formula & symmetry & case & method & remark & result & measured \\
\hline
Ga2Al5P7 & R3m & +1% uniaxial strain along [11-20] & SevenNet-l3i5+D3(BJ) (machine-learned potential) & - & mean atomic volume 20.2 A^3/atom & - \\
NbW2S6 & Cm & on the lattice of NbW2Se6 & rVV10 & - & theoretical band gap E$_{g}$ 0.00 eV & - \\
anhydrous copper nitroprusside (FeCuC$_{5}$N$_{6}$O) & - & +0.8% (110) biaxial strain & DFT-PBEsol & - & maximum atom-resolved spin moment 0.629 Bohr magnetons; E$_{strain}$ 0.532 meV atom⁻¹; average of the two in-plane principal stresses (tension taken as positive) 0.748 GPa & - \\
Ga4NP2As & P3m1 & P3m1 order with 20% unlike pairs & DFT-r2SCAN & - & lattice parameter a 3.735 Å; unit-cell edge length c 12.30 Å; mass density 4.803 g/cc; mean NN distance 2.218 Å & - \\
YGe$_{2}$ & I4$_{1}$/amd, no. 141 & +2% (001) biaxial strain & DFT-HSE06 & - & DOS within ~0.2 eV of E$_{F}$ 0.277 states/eV per atom; E$_{strain}$ 8.748 meV atom⁻¹; average of the two in-plane principal stresses (tension taken as positive) 3.111 GPa & - \\
Y$_{2}$FeC & Immm, no. 71 & ferromagnetic & DFT-PBEsol & - & lattice parameter a 3.497 Å; b-axis length 3.647 Å; unit-cell edge length c 12.60 Å; mass density 5.076 g/cc; mean NN distance 2.113 Å & - \\
Zr$_{2}$TiCo$_{3}$Cu$_{6}$ & Cmmm, no. 65 & - & MS-PBEl & doubtful: it includes the strain energy of another functional's geometry & formation energy -0.15 eV/atom & - \\
NaAg$_{2}$AlF$_{6}$ & Fm$\bar{3}$m, no. 225 & at 3 GPa & PBEsol+D3(BJ) & - & conduction-band effective mass 0.45 m0 & - \\
CaNi$_{4}$In$_{2}$Sn & R$\bar{3}$m, no. 166 & - & BLYP & doubtful: it includes the strain energy of another functional's geometry & formation energy -0.05 eV/atom & - \\
Ti$_{3}$Ni$_{2}$Al & P4/mmm, no. 123 & - & DFT-PBEsol & without LO-TO splitting & highest Γ-point phonon frequency 312 cm-1 & - \\
ordered SbGaS$_{0.5}$Se$_{2.5}$ & P$\bar{3}$m1, no. 164 & uniaxial strain ε = +1% along [11$\bar{2}$0] & r2SCAN+D3(BJ) & - & mean atomic volume 23.8 A^3/atom & - \\
CrMnO$_{2}$F$_{2}$ & Cmmm, no. 65 & - & DFT-r2SCAN & doubtful: it includes the strain energy of another functional's geometry & formation energy -2.52 eV/atom & - \\
ordered In$_{0.5}$Al$_{0.5}$As & P3m1, no. 156 & using the GaAlAs$_{2}$ cell parameters & DFT-HSE06 & - & theoretical band gap E$_{g}$ 1.45 eV & - \\
SrSbAsO$_{6}$ & P312, no. 149 & +1.5% shear deformation between [1$\bar{1}$00] and [0001] & DFT-r2SCAN & - & mean NN distance 1.939 Å; minimum distance from Sb to its nearest neighbors 1.987 Å; first-shell Sb bond distance (max.) 1.989 Å & - \\
IrSn$_{8}$ & P$\bar{6}$2m, no. 189 & - & r2SCAN+rVV10 & - & DOS within ~0.2 eV of E$_{F}$ 0.459 states/eV per atom & - \\
C$_{12}$H$_{36}$Cl$_{12}$O$_{6}$S$_{6}$Tc$_{3}$ & P$\bar{1}$, no. 2 & - & DD-RSH-CAM & - & theoretical band gap E$_{g}$ 5.66 eV & - \\
barium aluminum niobate & Fm$\bar{3}$m, no. 225 & +2% (111) biaxial strain & DFT (LDA) & - & theoretical smallest direct gap 2.956 eV & - \\
Fe$_{2}$Pd$_{5}$Ni$_{3}$ & C2/m, no. 12 & - & MACE-MPA-0 (machine-learned potential) & - & formation energy -0.02 eV/atom & - \\
ZrIr7 & Fm-3m & - & WC & - & DOS within ~0.2 eV of E$_{F}$ 0.747 states/eV per atom & - \\
LaW$_{2}$SiGeC & P4mm, no. 99 & - & DFT-PBEsol & without LO-TO splitting & highest Γ-point phonon frequency 604 cm-1 & - \\
C$_{6}$Al$_{2}$Cl$_{10}$N$_{2}$S$_{4}$ & P$\bar{1}$, no. 2 & uniaxial strain ε = +2% along [001] & r2SCAN+D4 & - & mean atomic volume 22.0 A^3/atom & unstrained C6Al2Cl10N2S4 (P-1): volume = 22.63 Å³/atom (293 K, diffraction) \\
ordered Hf$_{0.5}$Zr$_{0.5}$Sb$_{0.5}$P$_{0.5}$ & P$\bar{6}$m2, no. 187 & using the HfZrAsP cell parameters & DFT-PBEsol & - & bulk modulus K 184 GPa & - \\
RhAgP$_{2}$O$_{8}$ & C2/m, no. 12 & +3% (001) biaxial strain & PBEsol+DMFT & - & largest long-lived d-shell local moment in the paramagnetic state 0.053 Bohr magnetons; largest instantaneous d-shell magnetic moment 1.075 Bohr magnetons & - \\
Hf$_{5}$Pd$_{3}$ & P4/mmm, no. 123 & - & BEEF-vdW & - & formation energy -0.50 eV/atom & - \\